DFT results

According to r²SCAN, Li3BrI2 in I4/mmm has an atomic volume of 25.4 A^3/atom.
According to DFT-LDA, IrC2 in Immm has an atomic volume of 9.5 A^3/atom.
At the r2SCAN+SOC level, Hf2SnSb3 in P-4m2 shows an atomic volume of 23.8 A^3/atom.
At the r²SCAN level, Mn2AuGe in P4/mmm shows an atomic volume of 16.1 A^3/atom.
At the DFT-LDA level, Ge2Bi2O5 in P-3m1 shows an atomic volume of 14.6 A^3/atom.
At the r2SCAN-L level, Co2NiGe2 in R3m shows an atomic volume of 12.0 A^3/atom.
According to HSE, KAgSe in P4/nmm has an atomic volume of 26.5 A^3/atom. In the lab, it shows a volume of 25.84 Å³/atom (diffraction).
According to HSE06+D3(BJ), Ti3Sn2S5Se5 in P3m1 (at 6 GPa) has an atomic volume of 18.8 A^3/atom.
According to HSE, CuAlSe2 in P42/m (+2.25% biaxial strain in the (001) plane) has an atomic volume of 30.0 A^3/atom. Experiment gives unstrained CuAlSe2 (I-42d) a volume of 21.54 Å³/atom (diffraction).
According to GGA-PBEsol, Ti4SiC2S in P-6m2 has an atomic volume of 12.4 A^3/atom.
At the r²SCAN level, ZrRuTe in F-43m shows an atomic volume of 20.8 A^3/atom.
At the r²SCAN level, Mg2Zn2S3Se in P3m1 (-1% uniaxial strain along [11-20]) shows an atomic volume of 21.9 A^3/atom.
According to GGA-PBEsol, Ru3CuAl4 in Pmmm has an atomic volume of 13.1 A^3/atom.
According to MS0, TiFe2Cr in P4/mmm (remark: doubtful) has an atomic volume of 12.2 A^3/atom.
At the r²SCAN level, Mg4ZnS5 in R3m shows an atomic volume of 22.0 A^3/atom.
At the SOGGA level, Zr2TiAu in P4/mmm shows an atomic volume of 19.2 A^3/atom.